Formula & Space group & Case & Theory & Result & measured \\
\hline
Tm9Cr3Sb4O28 & P2 & temperature: 300 & r2SCAN+U & share of the heat-carrying phonons' scattering that is by four-phonon collisions at 300 K by the Boltzmann equation in r2SCAN+U 22.9 %; free path beyond which half of the heat is carried at 300 K by the Boltzmann equation in r2SCAN+U 23.0 nm & - \\
InPb$_{5}$Te$_{4}$ & I4/mmm & - & DFT (PBEsol) & formation energy -0.21 eV/atom & - \\
Ca$_{5}$Li$_{2}$Si$_{4}$S$_{8}$ & P$\bar{3}$m1 & - & r2SCAN+rVV10 & density 2.39 g/cm³; energy above competing phases 56 meV/atom; cohesive energy 4.70 eV/atom & - \\
ZnGa2TiN4 & I-42m & - & HSE06 hybrid DFT & formation energy -0.72 eV/atom & - \\
ZnRbBrCl$_{2}$ & Pnma & - & r2SCAN meta-GGA & electronic permittivity by r2SCAN 2.81 & - \\
TaCu$_{2}$TlTe$_{4}$ & C2 & temperature: 600, bands: hse06, carriers: holes, doping: 19 & r2SCAN's bands fitted to HSE06's (with spin-orbit coupling) & band gap of the bands used, in HSE06 with spin-orbit coupling 1.33 eV & - \\
Ru$_{3}$W & P$\bar{6}$m2 & - & r2SCAN meta-GGA & width of the hyperbolic range of photon energy 0.00 eV; chroma C* 4; lightness L* 86; redness a* 1; yellowness b* -4; least plasma energy over polarisations 6.46 eV & - \\
Pt$_{4}$Y$_{4}$O$_{13}$ & Imm2 & temperature: 300, grain: 50 & Boltzmann equation in PET-MAD, on a structure that the potential relaxed and DFT didn't & mean lattice thermal conductivity in grains of 50 nm at 300 K by the Boltzmann equation in a learned potential 3.86 W/(m K) & - \\
SnGa$_{2}$CdP$_{4}$ & I$\bar{4}$2m & - & Boltzmann equation in r2SCAN+rVV10 & share of the lattice thermal conductivity that is tunnelling between modes at 300 K by the Boltzmann equation in r2SCAN 0.24 %; ratio of the best direction's lattice thermal conductivity to the worst's at 300 K by the Boltzmann equation in r2SCAN 1.15; lattice thermal conductivity in its worst direction at 300 K by the Boltzmann equation in r2SCAN 23.84 W/(m K); mean width of the phonons, as a share of their frequency, at 300 K by the Boltzmann equation in r2SCAN 0.32 %; mean lattice thermal conductivity in r2SCAN with dispersion forces at 300 K 26.2 W/(m K) & - \\
Ga$_{2}$InN$_{3}$ & Cc & - & r2SCAN meta-GGA & volume 12.7 Å³/atom & - \\
Mn$_{2}$TiB$_{4}$ & Immm & - & phonons alone in PBEsol, with the spins held in order, at 300 K & phonon-limited resistivity at 300 K 18.03 μΩ cm; phonon-limited mean free path of electrons at 300 K 8.6 nm & - \\
Ag2CdGeS4 & Pmn21 & - & r2SCAN meta-GGA & net magnetic moment 0.00 μB/atom & - \\
Ga & R$\bar{3}$m & spin-restricted & HSE06 hybrid DFT & volume 22.1 Å³/atom & Ga (Cmcm): volume 18.63 Å³/atom (220 K, diffraction) \\
cubic BAs & F-43m & temperature: 300 & Boltzmann equation in r2SCAN+rVV10 & mean lattice thermal conductivity in r2SCAN with dispersion forces at 300 K 1424.90 W/(m K); lattice thermal conductivity in its worst direction at 300 K by the Boltzmann equation in r2SCAN 1424.94 W/(m K); ratio of the best direction's lattice thermal conductivity to the worst's at 300 K by the Boltzmann equation in r2SCAN 1.00; mean width of the phonons, as a share of their frequency, at 300 K by the Boltzmann equation in r2SCAN 0.03 %; share of the lattice thermal conductivity that is tunnelling between modes at 300 K by the Boltzmann equation in r2SCAN 0.04 % & thermal conductivity 1300 W/(m K) (zincblende, single crystal, 298 K) \\
Ga$_{2}$Pt$_{2}$O$_{7}$ & P2/m & - & r2SCAN meta-GGA & shear modulus 77 GPa; Young's modulus 205 GPa & - \\
RuTiYO$_{6}$ & P2/c & - & HSE06 hybrid DFT & formation energy -2.50 eV/atom & - \\
Pd$_{3}$Fe & P6$_{3}$/mmc & - & DFT (PBEsol) & phonon-limited resistivity at 300 K along the best direction 4.05 μΩ cm; mean spin polarisation of a current that phonons alone scatter 93 %; size of the mean spin polarisation of a current that phonons alone scatter 93 %; largest spin polarisation along any direction of a current that phonons alone scatter 96 % & - \\
Pb$_{2}$Ag$_{2}$Te$_{2}$S & R$\bar{3}$m & - & r2SCAN+rVV10 & net magnetic moment 0.00 μB/atom & - \\
Ti$_{4}$BiBa$_{2}$TlO$_{12}$ & Amm2 & - & MPB, on r2SCAN with the gap of HSE06 & least pitch of two waveguides at 532 nm 700 nm & - \\
BiNb$_{7}$ & P4/nmm & - & r2SCAN meta-GGA & density 9.01 g/cm³; energy above competing phases 24 meV/atom; cohesive energy 5.92 eV/atom; states at Fermi level 1.15 per eV per atom & - \\
In$_{3}$AgCu$_{2}$Mg$_{8}$ & P4/mmm & - & r2SCAN meta-GGA & volume 19.9 Å³/atom & - \\
TaW$_{5}$O$_{20}$N & Cm & - & r2SCAN+U & volume 13.5 Å³/atom & - \\
LiBO$_{2}$ & C2/m & - & r2SCAN meta-GGA & bulk modulus 48 GPa & - \\
In$_{4}$LaRbI$_{8}$ & I$\bar{4}$ & - & r2SCAN meta-GGA & electronic permittivity by r2SCAN 5.75 & - \\